## rhombohedral Cd1 I1 Li1 Se1 [R3m]
r2SCAN-L results
cell volume per atom: 30.4 A^3/atom

## orthorhombic Cs1 Na2 O6 Rb1 Ti2 [Amm2]
GGA-PBEsol results
cell volume per atom: 15.2 A^3/atom

## tetragonal Fe2 Pd1 Pt1 [P4/mmm]
r²SCAN results
cell volume per atom: 13.8 A^3/atom

## cubic Ba1 Ca1 O6 Ra1 W1 [F-43m]
PET-MAD-S 1.6 (machine-learned potential) results
cell volume per atom: 15.2 A^3/atom

## tetragonal Al4 C2 S1 Se1 [I-4]
DFT-LDA results
cell volume per atom: 15.4 A^3/atom

## rhombohedral magnesium telluride [R-3m]
PET-OMat-S+D3(BJ) (machine-learned potential) results
cell volume per atom: 31.8 A^3/atom
observed: MgTe (P63mc): volume 33.00 Å³/atom (diffraction)

## trigonal Li1 S2 Y1 [P-3m1]
r²SCAN results
cell volume per atom: 20.7 A^3/atom

## tetragonal Bi1 La2 N1 [P4/nmm]
HSE results
cell volume per atom: 27.7 A^3/atom

## monoclinic Hf1 Se6 Sn1 Ti1 [Cm]
r2SCAN+D3(BJ) results
cell volume per atom: 25.2 A^3/atom

## rhombohedral Lu1 Na1 Po1 Te1 [R3m], 1 + 1 superlattice
GGA-PBEsol results
cell volume per atom: 30.9 A^3/atom

## tetragonal Cu1 Nb2 Ru1 [P4/mmm]
r²SCAN results
cell volume per atom: 15.2 A^3/atom

## triclinic Au2 Cs2 S3 Se1 Zr1 [P1]
AM05 results
cell volume per atom: 28.7 A^3/atom